r²SCAN run on Ba2RhTaO6 (Fm-3m), (210) surface finished: surface energy σ = 1.50 J/m2
HSE run on wurtzite beryllium telluride finished: calculated band gap Eg = 2.92 eV; vs measured: BeTe (zinc blende, F-43m): band gap = 2.8 eV (300 K, indirect, optical reflection)
VASP (PBEsol) run on crystalline PtAl2 (C1) at Al-richness level 0.8 finished: {100} facet fraction = 17.2 %, contribution of the dominant facets to the total surface area = 69.2 %, workfunction spread = 159 meV, mean value of the surface stress = -0.450 N/m
VASP (PBE) run on Ge homojunction with As–Ga pairs under +1% strain (remark: positive if it keeps its carrier in the second material) finished: VBM offset = -0.407 eV, conduction-band offset ΔEc = 0.407 eV
Our DFT code (PBEsol) run on SiC: 4H-SiC with 1 C, 1 N and 1 O added, and 2 Si removed, structure cc1b23 finished: relative energy (starting structure = 0) = -14.97 eV
r²SCAN run on monoclinic ZrMoRu2As2 (P21/m) (remark: the magnetic order is undecided) finished: total magnetic moment per atom = 0.00 μB/atom
RPBE run on trigonal NpAl2Si2(11-20) (P-3m1) finished: DFT (RPBE) adsorption energy for H* = -0.75 eV
VASP (PBEsol) run on WS2:Ta (N_Ta = 10^18.35 cm⁻³, T_growth = 700 °C, anion share = 0.6) (remark: an upper limit) finished: log₁₀(compensating charge density/cm⁻³) = 12
r2SCAN+rVV10 run on LuAuPb (F-43m), (100) surface, another cut finished: surface energy σ = 1.49 J/m2
Our DFT code (PBEsol) run on Si: silicon with 1 Pt and 1 H added, structure 1fd9b8 finished: relative energy (starting structure = 0) = -0.51 eV
GGA-PBE run on Hg5In5As6Se4 (C2), (010) surface finished: surface energy σ = 0.12 J/m2
r2SCAN+rVV10 run on CsBaInTe3 (Cmcm) finished: ΔHf = -1.27 eV per atom
r2SCAN+rVV10 run on tetragonal ZrGeSb (P4/nmm) finished: ΔHf = -0.68 eV per atom
r²SCAN run on cubic BeAl2S4 (Fd-3m) finished: cell volume per atom = 16.4 A^3/atom
RPBE run on tetragonal AcCo2Ge2(001) (I4/mmm) finished: DFT (RPBE) adsorption energy for C* = 3.06 eV
r²SCAN run on B2 YIn(100) (Pm-3m) finished: surface energy σ = 1.23 J/m2
r²SCAN run on tetragonal Nb4BeAs(100) (P4/mcc) finished: surface energy σ = 1.92 J/m2
VASP (PBEsol) run on crystal of GaAs with zinc doping of 10^17.44 per cm³, thermally annealed at 600 °C following 800 °C growth at anion share 0.7 under hydrogen at 10^−4 bar finished: log₁₀ of the hole density in cm⁻³ = 17.40, acceptor energy level = 0.0212 eV, log₁₀(compensating charge density/cm⁻³) = 14.69, supersaturation Δμ = -1.29 eV
GGA-PBEsol run on (111) diamond face strained by −1% with hydrogen on two thirds of its sites and CH3 on the rest (remark: counted from the hydrogen-terminated face) finished: change in surface stress = -1.81 N/m
r²SCAN run on LuIrSb (F-43m) finished: mass density = 12.11 g/cm^3, decomposition energy (negative if stable) = -7 meV per atom, cohesive energy = 5.60 eV per atom, density of states at the Fermi energy = 0.79 per eV per atom
r²SCAN run on Y2MgSe4 (Fd-3m) finished: cell volume per atom = 28.1 A^3/atom
r2SCAN+rVV10 run on cubic PaN2 (Fm-3m) finished: cell volume per atom = 13.2 A^3/atom
r²SCAN run on tetragonal ZrIn2 (I41/amd) finished: mass density = 8.02 g/cm^3, decomposition energy (negative if stable) = -13 meV per atom, cohesive energy = 3.90 eV per atom, density of states at the Fermi energy = 0.32 per eV per atom
VASP (PBEsol, Makov-Payne) run on S incorporated into Al41Ga7N48 finished: (+/−) CTL depth = -0.335 eV, effective correlation energy U_eff = 0.777 eV
r²SCAN run on rhombohedral Mg2Ni3Si (R-3m) finished: cell volume per atom = 12.9 A^3/atom
HSE run on triclinic NaBi5Re2O16 (P-1) finished: calculated band gap Eg = 3.18 eV
r2SCAN+rVV10 run on tetragonal Nb2GeSiSb2(001) (P-4m2) finished: surface energy σ = 1.17 J/m2
r²SCAN run on 1H-CaAlSi (P-6m2) finished: total magnetic moment per atom = 0.00 μB/atom
r²SCAN run on hexagonal Re47Pt (P-62m) finished: cell volume per atom = 14.7 A^3/atom
HSE run on ZnSb2O6 (P42/mnm) finished: calculated smallest direct band-gap energy Eg,dir = 2.84 eV; vs measured: band gap = 3.35 eV (powder, UV-vis diffuse reflectance)
GGA-PBE run on cubic BaTh3CN3 (Pm-3m) finished: ΔHf = -0.84 eV per atom
r²SCAN run on trigonal Li4CaCdO4 (P-3m1) finished: ΔHf = -2.07 eV per atom